Calculated properties

We ran PBEsol+D3 on rhombohedral copper bismuth oxide (CuBiO3) (R-3c) (6 GPa) (remark: doubtful) and found that its N(E) within ~0.2 eV of EF is 0.297 states/eV per atom.
We ran PBE on monoclinic ordered Hf0.5Zr0.5O2 (C2/m) (+1% equibiaxial strain in (010), other strain components zero) and found that its directional harmonic mean hole mass ⟨1/mh*⟩⁻¹ is 0.720 m_e, its E(ε) − E(0) is 3.534 meV atom⁻¹ and its average in-plane stress (σxx + σyy)/2 (tensile > 0) is 5.329 GPa.
We ran r²SCAN+rVV10 on rhombohedral aluminum indium gallium nitride (Al3InGaN5) (R3m) and found that its electron effective mass m* is 0.37 m_e.
When trigonal ordered Ge0.875Si0.125 (P3m1) is calculated with rSCAN (remark: doubtful: it includes the strain energy of another functional's geometry), the formation energy from the elements is 0.02 eV per atom.
We ran PBEsol on rhombohedral LiBiO3 (lithium bismuthate) (R-3c) and found that its bulk modulus B0 is 116 GPa.
We ran PBE on GeSi3O8 (Cmmm) and found that its formation energy from the elements is -2.35 eV per atom.
When tetragonal intermetallic TlGaBi2 (P4/mmm) (6 GPa) is calculated with LAK (remark: doubtful), the N(E) within ~0.2 eV of EF is 0.390 states/eV per atom.
When MgZnO2 (P3m1) (+1% biaxial strain in the (0001) plane) is calculated with GW (G0W0 from PBE), the calculated band gap is 3.08 eV. Experimentally, MgZnO2 (alloy, P63mc) has a band gap of 4.5 eV (film).